First-principles data

When CuHg2SbF6 (P-31m) is calculated with r²SCAN+rVV10, the energy width ΔE of the transparent range above the lowest plasmon resonance is 0.00 eV, the spectral width of the hyperbolic region is 2.21 eV, the CIE 1976 a,b chroma is 14, the L* colour parameter is 73, the CIELAB red–green component is -2 and the b* is 13.
We ran the Bethe-Salpeter equation (on r²SCAN's bands) on SnBrCl (Pnma) and found that its lowest singlet exciton binding energy from the Bethe–Salpeter equation is 0.438 eV, its E(first bright exciton) − E(S_1) is 48 meV, its total oscillator strength of the first bright excitonic transition is 1.33 per nm³, its polarization-maximized oscillator strength of the lowest bright excitonic transition is 4.0 per nm³ and its exciton singlet–triplet splitting is 316.7 meV.
When hawleyite (CdS) is calculated with DFT-HSE06, the enthalpy of formation is -0.8 eV per atom. Experiment gives it a formation enthalpy of -147.6 kJ/mol (powder, 298 K, oxide melt drop solution calorimetry).
We ran DFT-r2SCAN on LiCoAs (Pnma) and found that its enthalpy of formation is -0.5 eV per atom.
We ran r²SCAN+rVV10 on Sc(SO₄)Cl (Pnma) and found that its enthalpy of formation is -2.3 eV per atom.
When Li2B2S5 (Cmcm) is calculated with r²SCAN+rVV10, the calculated Kane energy parameter of the lowest vertical band-to-band transition is 0.00 eV.
When Pt₂CuGa (P4/mmm) is calculated with DFT-PBEsol, the volume per atom is 14 Å^3/atom.
When Sn3(BO3)2 (R-3c) is calculated with DFT-r2SCAN, the high-frequency dielectric constant ε_∞ (r2SCAN) is 4.81.
When Y2NbRu3 (P4/mmm) is calculated with isotropic Eliashberg theory in PBEsol, the superconducting transition temperature from isotropic Eliashberg theory is 0.0 K.
When wurtzite MgS is calculated with r²SCAN+rVV10, the maximum thickness-mode coupling k_t² for longitudinal bulk acoustic waves is 7.6 %, the maximum longitudinal piezoelectric strain coefficient is 13.7 pC/N, the maximum longitudinal piezoelectric stress coefficient is 0.65 C/m2, the largest transverse piezoelectric stress coefficient e31,f of a film clamped in plane is 0.60 C/m2, the highest longitudinal piezoelectric g constant is 192.5 mV m/N and the maximum energy harvesting figure of merit e31,f²/ε is 5.7 GPa.
When Ni₂H₃ (P-3m1) is calculated with DFT-r2SCAN, the enthalpy of formation is 0.0 eV per atom.
When ThPtSb (P4/nmm) is calculated with DFT-PBE, the enthalpy of formation is -0.8 eV per atom.
We ran DFT-HSE06 on BS₂ (P2₁/c) and found that its calculated min. direct gap is 3.49 eV.
We ran DFT-r2SCAN on Ba₃W₂O₉ (R-3m) and found that its high-frequency dielectric constant ε_∞ (r2SCAN) is 4.49.
When BaCdSb₂ (Imm2) is calculated with HSE06+D3, the volume per atom is 30 Å^3/atom.
When H20Si17O7F14 (P1) is calculated with the Bethe-Salpeter equation (on r²SCAN's bands), the lowest singlet exciton binding energy from the Bethe–Salpeter equation is 1.503 eV, the E(first bright exciton) − E(S_1) is 0.000 meV, the splitting between the lowest singlet and the first non-dark singlet is 0.000 meV, the total oscillator strength of the first bright excitonic transition is 4.46 per nm³, the polarization-maximized oscillator strength of the lowest bright excitonic transition is 13.4 per nm³ and the exciton singlet–triplet splitting is 429.9 meV.
When AgHgSI (Pna21) is calculated with r²SCAN+rVV10, the magnetic moment is 0.0 μ_B/atom.
When La₂GeF₂ (P-3m1) is calculated with HSE06, on the structure from r²SCAN, of the electrons alone, at long wavelengths, the n_HSE06 is 3.007 and the Δn (HSE06) is 1.016.
We ran DFT-r2SCAN on Zr₂MoC₂P (R3m) and found that its volumetric mass density is 6.80 g/cm3, its crystal binding energy relative to isolated atoms is 6.79 eV per atom and its electronic DOS g(E_F) is 0.544 per eV per atom.
We ran r²SCAN+rVV10 on Hg₂AsCl (Pmma) and found that its magnetic moment is 0.0 μ_B/atom.
We ran r²SCAN+rVV10 on Rb₂Sn₂S₅ (Cmcm) and found that its calculated E_g is 2.5 eV.
When RePt (P4/mmm) is calculated with DFT-r2SCAN, the magnetic moment is 0.0 μ_B/atom.
We ran PBEsol, harmonic on Cs₂KSb (F-43m) (element: K) and found that its lowest ω_opt(Γ) (PBEsol, negative if imaginary) is 46 1/cm, its PBEsol maximum zone-center phonon frequency without the nonanalytic term is 94 1/cm, its min ω_ph(q) over cell-doubling q (PBEsol, < 0 if imaginary) is -2 1/cm and its ω_max (PBEsol phonons) is 106 1/cm.
We ran DD-r²SCANH with spin-orbit coupling on RbLaO2 (R-3m) and found that its calculated E_g is 6.0 eV.